Q: What does PBEsol give for In2GaSb2As [P3m1]?
A: The ΔE_f is -0.08 eV atom⁻¹.

Task: estimate the PBEsol result for SiSn [F-43m].
Answer: mean atomic volume 27.0 Å^3/atom

Q: What does PET-OMat-S (machine-learned potential) give for a sheet of BSb (remark: without LO-TO splitting)?
A: The highest Γ-point phonon frequency is 695 cm⁻¹.

Q: What does PBEsol give for HfZrTiN3 [Imm2] (-0.75% uniaxial strain along [100])?
A: The N(E) within ~0.2 eV of E_F is 0.373 states/eV per atom, the strain energy E_s is 0.797 meV atom⁻¹ and the stress along the uniaxial loading direction (positive for tension) is -2.932 GPa.

Q: What does PBEsol give for modderite (cobalt arsenide)?
A: The mean atomic volume is 12.9 Å^3/atom.
Experimentally, it has a volume of 13.52 Å³/atom (diffraction).

Q: What does MACE-MPA-0 (machine-learned potential) give for Li4NbO4 [I4/m] (uniaxial [100] strain of +1.5%)?
A: The mean atomic volume is 11.0 Å^3/atom.

Task: estimate the PBE result for a freestanding sheet of TiPtS2Te2 (remark: doubtful).
Answer: work function φ 4.45 eV

Q: What does PBEsol give for LaRh3 [R-3m] (uniaxial [11-20] strain of -1%)?
A: The mean atomic volume is 17.6 Å^3/atom.
In the lab, unstrained LaRh3 (R-3m) shows a volume of 18.06 Å³/atom (diffraction).

Task: estimate the r²SCAN result for BaSrZrTiO6 [P42/mmc].
Answer: configurational energy (F-43m ordering taken as zero) -2.294 meV atom⁻¹

Q: What does r²SCAN give for In2GaAlS6 [R3]?
A: The mean atomic volume is 19.9 Å^3/atom.

Q: What does PBE give for SiGe7 [Cm]?
A: The N(E) within ~0.2 eV of E_F is 0.025 states/eV per atom.

Task: estimate the r²SCAN+rVV10 result for TiSnS4 [P-3m1] (biaxially strained by +1.6% in the (0001) plane) (remark: without LO-TO splitting).
Answer: highest Γ-point phonon frequency 368 cm⁻¹

Task: estimate the PBE result for TiNb3Si2C6 [P3m1].
Answer: N(E) within ~0.4 eV of E_F 0.303 states/eV per atom

Q: What does PBE give for TaNbN2 [P3m1]?
A: The N(E) within ~0.4 eV of E_F is 0.195 states/eV per atom.

Q: What does rev-vdW-DF2 give for Ga2AsBr [R3m] (-0.5% biaxial strain in the (0001) plane)?
A: The minimum optical phonon frequency ω_min at the Γ point (imaginary modes negative) is 35.87 cm⁻¹.

Q: What does PBEsol give for NaAgO [F-43m] (biaxially strained by -1% in the (001) plane)?
A: The density ρ is 5.680 g/cm3, the mean NN distance is 2.407 angstrom, the minimum first-shell coordination distance d_min of Na is 2.407 angstrom, the maximum first-shell Na–neighbour separation r_max is 2.407 angstrom and the strain component in the direction normal to (001) is 0.576 %.